With r2SCAN+DMFT at 600 K with a fixed double counting, we obtain for tetragonal lanthanum manganese phosphide LaMn$_2$P$_2$ [I4/mmm, tetragonal] (double counting: fixed, kelvin: 600) a magnetic ions' share of the states at the poorer edge of the gap by DMFT, taken as 0 if there is no gap or a wide band sets it of 0.00 %.
Calculations on trigonal barium lanthanum iron oxide Ba$_2$LaFe$_3$O$_9$ [P-3m1, trigonal] with r²SCAN yield a theoretical band gap of 0.4 eV.
With r²SCAN, we obtain for orthorhombic dysprosium cobalt germanide Dy$_3$Co$_6$Ge$_5$ [Immm, orthorhombic] a density of 9.12 g/cm³, an energy above competing phases of 53 meV/atom and a states at Fermi level of 0.52 per eV per atom.
With PBEsol, we obtain for Ti2Ta3B6 [Cmmm] a density of 10.41 g/cm³, an energy above competing phases of 23 meV/atom and a states at Fermi level of 0.18 per eV per atom.
With r²SCAN, we obtain for trigonal AlGeO$_3$ [P-31m, trigonal] a net magnetic moment of 0.0 μB per atom.
Calculations on a (110)-oriented surface of tetragonal lead telluride Pb$_8$Te [I4/mmm, tetragonal] with r²SCAN (remark: perhaps lowered by a distortion) yield a surface energy of 0.3 J/m².
Calculations on defect chalcopyrite CdGa2Te4 [I-4] with r²SCAN yield a net magnetic moment of 0.0 μB per atom.
With r²SCAN, we obtain for Na3BO3 [P21/c] a density of 2.54 g/cm³, an energy above competing phases of -73 meV/atom and a cohesive energy of 4.70 eV/atom.
Calculations on the (111) surface of B19 TiPd [Pmma] with r²SCAN yield a work function of 4.0 eV.
With r²SCAN, we obtain for a (110)-oriented surface of cubic intermetallic La$_3$Ni$_4$Ga$_4$ [I-43m, cubic] a surface energy of 1.2 J/m².
Calculations on a (103)-oriented surface of tetragonal calcium copper phosphide CaCu$_2$P$_2$ [I4/mmm, tetragonal] with r²SCAN yield a work function of 3.9 eV.
Calculations on DyFe2Al [P-3m1] with r²SCAN yield a density of 7.50 g/cm³, an energy above competing phases of 62 meV/atom and a states at Fermi level of 0.54 per eV per atom.
Calculations on monoclinic SnSi$_2$O$_6$ [C2/c, monoclinic] with r²SCAN yield a density of 4.12 g/cm³, an energy above competing phases of 52 meV/atom and a cohesive energy of 5.88 eV/atom.
Calculations on the (010) surface of Ba4InSbO8 [Cmmm] with r²SCAN yield an ionization potential of 3.6 eV.
Calculations on monoclinic barium tin sulfide BaSn$_3$S$_4$ [Pm, monoclinic] with derived from AFQMC on cohesion (with the RPA's size correction) yield a correlation contribution to the cohesive energy of 1.81 eV per atom.
Calculations on double perovskite Ba2MgWO6 [Fm-3m] with r2SCAN+U yield a volume of 13 Å³ per atom. When it is measured, the volume is 13.35 Å³/atom (diffraction).
Calculations on SbAs3Te6 [P21/m] with r2SCAN+rVV10 yield a bulk modulus of 25 GPa.
Calculations on rhombohedral indium telluride In$_3$Te$_2$ [R-3m, rhombohedral] with r²SCAN yield a formation energy of -0.3 eV per atom.
With the RPA on the bulk modulus (on r2SCAN's orbitals), we obtain for cubic magnesium indium nitride Mg$_3$InN [Pm-3m, cubic] a bulk modulus by the RPA of 75.2 GPa.
Calculations on NiGeO2 [Pnma] with HSE06 yield a net magnetic moment of 0.0 μB per atom.
Calculations on PbRuF6 [P-1] with r²SCAN yield a bulk modulus of 30 GPa.
With HSE06, we obtain for orthorhombic cesium yttrium beryllium telluride CsYBeTe$_3$ [Cmcm, orthorhombic] a theoretical band gap of 2.0 eV.
With r2SCAN+U, we obtain for monoclinic ZnCrO(PO$_4$) [C2/c, monoclinic] a formation energy of -2.3 eV per atom.
Calculations on rhombohedral CaTi(BO$_3$)$_2$ [R-3, rhombohedral] with HSE06 yield a theoretical least direct gap of 4.91 eV.
Calculations on tetragonal cadmium beryllium sulfide CdBeS$_2$ [I-42d, tetragonal] with r2SCAN+rVV10 yield a bulk modulus of 79 GPa.
With r2SCAN+rVV10, we obtain for anti-Ruddlesden-Popper Sr4P2O [I4/mmm] a density of 3.90 g/cm³, an energy above competing phases of -32 meV/atom and a cohesive energy of 4.34 eV/atom.
With r²SCAN, we obtain for half-Heusler ZrCoSb [F-43m, cubic] a density of 8.09 g/cm³, an energy above competing phases of -222 meV/atom and a cohesive energy of 5.09 eV/atom.
With r²SCAN, we obtain for HgPt3O6 [Cmmm] a formation energy of -0.6 eV per atom.
Calculations on B3 AlSb with HSE06 yield a theoretical least direct gap of 2.31 eV. Experimentally, it has a smallest direct gap of 2.22 eV (300 K).
Calculations on double perovskite Ba$_2$YSbO$_6$ with HSE06 yield a theoretical least direct gap of 5.73 eV.
With r2SCAN+U, we obtain for Ba2CeMnO5 [P21/c] a net magnetic moment of 0.0 μB per atom.
Calculations on hexagonal intermetallic SrPd$_2$In [P6$_3$/mmc, hexagonal] with r²SCAN yield a net magnetic moment of 0.0 μB per atom.